Computed values

formula  symmetry  case  method  remark  volume [Å3/atom]  lab value
orthorhombic BiSeI  #62  -  PBE  it relaxed far from the starting structure  37.9  volume = 32.34 Å³/atom (293 K, diffraction)
alpha-GeTe  R3m  on the r2SCAN+rVV10 structure  AFQMC  in a supercell of 8 atoms, carried to the infinite crystal by the RPA  27.9  GeTe (Fm-3m): volume = 27.27 Å³/atom (diffraction)
rhombohedral MnPSe3  #148  -  SCAN  -  24.2  -
B2 CuZn  -  -  optB88-vdW  -  13.0  volume = 12.77 Å³/atom (diffraction)
hcp Mg  P63/mmc  -  rVV10  -  22.5  volume = 23.79 Å³/atom (diffraction)
Zr2InC MAX phase  -  -  PBE  -  18.5  -
orthorhombic CrCl2  #58  -  r²SCAN  -  23.2  volume = 22.88 Å³/atom (diffraction)
D03-ordered Fe3Al  -  -  optB88-vdW  -  11.7  -
BaPd(IO3)4  P1  -  vdW-DF3-opt2  -  16.0  volume = 16.60 Å³/atom (293 K, diffraction)
marcasite-type FeSe2  -  -  PBE0  -  16.6  volume = 16.52 Å³/atom (198 K, diffraction)
L21 Ni2MnGa  -  -  BLYP  -  12.8  -
chalcopyrite ZnSnP2  I-42d  on the r2SCAN structure  AFQMC  in a supercell of 8 atoms, carried to the infinite crystal by the RPA  22.4  -
monoclinic B4C  #8  -  LDA  -  7.0  -
Heusler Ru2MnGe  -  -  AM05  -  13.0  -
Ba2CoWO6  Fm-3m  -  PBE+D3  -  13.3  volume = 13.33 Å³/atom (diffraction)
Na2O2  P-62m  -  RPBE  -  13.7  volume = 12.40 Å³/atom (diffraction)
K2Zn(CN)4  Fd-3m  -  r²SCAN  -  22.2  volume = 22.41 Å³/atom (diffraction)
CsCl-type CsAu  Pm-3m  -  MS2  -  38.5  volume = 38.60 Å³/atom (293 K, diffraction)
hexagonal TaSi2  -  -  AM05  -  14.2  volume = 14.47 Å³/atom (diffraction)
Heusler Ru2TiSn  Fm-3m  -  PBE+D3  -  15.1  -
cubic CdTe  -  -  r2SCAN+rVV10, at 300 K with vibrations  -  34.8  volume = 34.01 Å³/atom (diffraction)
rhombohedral perovskite CsGeCl3  -  -  r²SCAN  -  32.6  -
orthorhombic Ag4V2O7  #61  -  PBE+D3  it relaxed far from the starting structure  13.9  -
tetragonal SrO2  #139  -  r²SCAN  -  13.9  volume = 13.76 Å³/atom (diffraction)